Calculated properties

1. ZrSi3O8 (C2): PBEsol electron band mass 0.68 m_0
2. Nb4Cr4CN3 (Amm2): SevenNet-0 (machine-learned potential) cell volume per atom 11.4 Å³ per atom
3. Ni6MoSi6 (P6/mmm): r2SCAN+rVV10 average DOS within approximately ±0.4 eV of the Fermi level 0.397 states/eV per atom
4. ScYAl2O6 (P-3m1): LDA hole effective mass m_h* harmonically averaged over directions 1.106 m_0
5. TaW5N6 (C2/m): PBEsol (remark: doubtful: it includes the strain energy of another functional's geometry) formation enthalpy -0.55 eV/atom
6. Mo2ZrCN2 (I4/mmm): PET-OMat-S (machine-learned potential) formation enthalpy -0.47 eV/atom
7. La2GaAlO6 (C2/m): PBE calculated minimum direct band gap 4.077 eV
8. Rb2TaVO6 (C2/m): PBE+U formation enthalpy -2.65 eV/atom
9. TaNbC2 (P-6), (0001)-plane biaxial strain: -1.6%: r2SCAN+SOC average DOS within approximately ±0.4 eV of the Fermi level 0.389 states/eV per atom
10. CoAuRuAl (Pmmm), at 9 GPa: PBEsol net spin moment 0.54 μB/atom
11. 1T-HfS2, (0001)-plane biaxial strain: -3.6%: PBE+D3(BJ) cell volume per atom 20.2 Å³ per atom
12. tetragonal ZrOS, (001)-plane biaxial strain: +0.75%: GW (G₀W₀@PBE) calculated bandgap energy 1.70 eV
13. Hf3Ta2NbC6 (C2/m), -2% biaxial strain in the (001) plane: PBE average DOS within approximately ±0.4 eV of the Fermi level 0.274 states/eV per atom, strain energy E_s 17.73 meV atom⁻¹, average in-plane normal stress (+ tensile, − compressive) -12.32 GPa
14. CdHg2Zn3O6 (Cm): PBE+D3 cell volume per atom 14.7 Å³ per atom
15. wurtzite InP (P63mc): r2SCAN lowest q = 0 optical phonon frequency ν_opt (minus sign if imaginary) 54.29 cm-1
16. In4As3P (P-43m), uniaxial strain ε = +2.25% along [001]: GFN1-xTB (tight binding) cell volume per atom 27.8 Å³ per atom
17. Ta3Fe2IrC (Fd-3m): PBE cell volume per atom 13.5 Å³ per atom
18. ScGe2SbTe5 (P3m1), (0001)-plane biaxial strain: -2%: LDA calculated bandgap energy 0.28 eV
19. MgZnO2 (P3m1), uniaxial strain ε = -1.6% along [11-20]: PBE ε_s 7.8
20. Ga4P3As (Amm2): PBE crystal density 4.307 g cm⁻³, ⟨d_NN⟩ 2.395 angstrom, lattice parameter along the a axis 3.934 angstrom, lattice constant b 7.869 angstrom, unit-cell edge length c 11.13 angstrom, average distance from the Ga site to its 4 nearest neighbors 2.410 angstrom
21. Ge3Si (C2/m), +2% uniaxial strain along [001]: GFN1-xTB (tight binding) strain energy E_s 2.883 meV atom⁻¹, uniaxial tensile stress (negative in compression) 1.928 GPa
22. In2ScGaO6 (R3), uniaxial strain ε = -0.8% along [11-20]: PBE cell volume per atom 12.0 Å³ per atom
23. NaSrTa2O6 (Cmmm), (001)-plane biaxial strain: +1%: LAK average DOS within approximately ±0.2 eV of the Fermi level 0.184 states/eV per atom, strain energy E_s 1.789 meV atom⁻¹, average in-plane normal stress (+ tensile, − compressive) 2.701 GPa
24. CsSbF6 (R-3): LDA lowest q = 0 optical phonon frequency ν_opt (minus sign if imaginary) 84.26 cm-1, mean high-frequency relative permittivity 2.283, mean long-wavelength refractive index 1.511, birefringence (n_e − n_o) 0.012 [lab value: refractive index = 1.406 (powder, at 589 nm, along c, grain immersion in white light)]